Compound & Symmetry & Functional & Volume per atom [A^3/atom] & experiment \\
\hline
MoZn8 & I4/mmm & HSE06 & 14.6 & - \\
RbBiSTe & R3m & PBEsol & 32.6 & - \\
K2Te & Cmcm & PBEsol & 37.9 & K2Te (Fm-3m): volume 45.15 Å³/atom (diffraction) \\
KGaSiS4 & I-4 & MACE-MPA-0 (machine-learned potential) & 25.6 & - \\